PET-MAD-S 1.6 (machine-learned potential) gives rubidium telluride [P6_3/mmc] a volume of 42 Å³ per atom.
DFT-PBEsol gives Rb3FeF6 [I4/mmm] a lattice constant a of 6.432 Å, a lattice constant c of 9.409 Å, a density of 3.637 g/cm³ and a mean distance to the nearest neighbour of 2.167 Å.
DFT-PBE predicts that scandium thallium germanide (ScTlGe) [F-43m] has a volume of 26 Å³ per atom.
DFT-PBE predicts that cubic germanium telluride [Fm-3m] has an energy of formation of -0.1 eV per atom. Measurements on GeTe (R3m) find a formation enthalpy of -49.6 kJ/mol (at 298 K).
DFT (r2SCAN) predicts that Ni3GeSi2 [Pm] (+1% uniaxial strain along [001]) has a lattice constant a of 5.725 Å, a lattice constant b of 3.095 Å, a lattice constant c of 8.069 Å, a density of 7.083 g/cm³, a mean distance to the nearest neighbour of 2.328 Å and a shortest distance from Ni to its first shell of neighbours of 2.300 Å.
GFN1-xTB (tight binding) predicts that TiSi7C8 [P3m1] has a volume of 11 Å³ per atom.
DFT (r2SCAN) gives niobium tungsten oxide (Nb3WO8) [Cmmm] (at 3 GPa) a longest distance from W to its first shell of neighbours of 2.027 Å and a change in volume of -1.133 %.
DFT-PBE predicts that SnGe3O8 [Immm] has a hole mass (harmonic mean over directions) of 1.375 m_e.